DFT results

HSE gives Sc2Ba3O5Cl2 (space group No. 139) a calculated direct band gap of 5.45 eV.
r²SCAN+rVV10 gives LaI2 (lanthanum iodide) (space group No. 164) a cell volume per atom of 39.9 A^3/atom. In experiments on LaI2 (I4/mmm), the volume is 35.81 Å³/atom (diffraction).
r²SCAN predicts that the (112) surface of AcPt2Pb2 (space group P4/nmm) has a work function Φ of 3.62 eV.
GGA-PBE predicts that GaMo2C MAX phase has a total magnetic moment per atom of 0.00 μB/atom.
BEEF-vdW gives RhPdSb2 (space group P21/m) a ρ of 9.18 g/cm3 and a Fermi-level density of states of 0.50 per eV per atom.
GGA-PBE gives LaMg3 (space group Fm-3m) a total magnetic moment per atom of 0.00 μB/atom.
r²SCAN, with faces that a learned potential relaxed and DFT didn't gives YLaSiI (space group No. 156) (face: (0 0 1)) a 5 nm particle formation energy from slabs optimized with a machine learning potential rather than DFT of -0.848 eV atom⁻¹.
r²SCAN+rVV10 gives TlICl (space group No. 139) a formation energy from the elements of -0.80 eV atom⁻¹.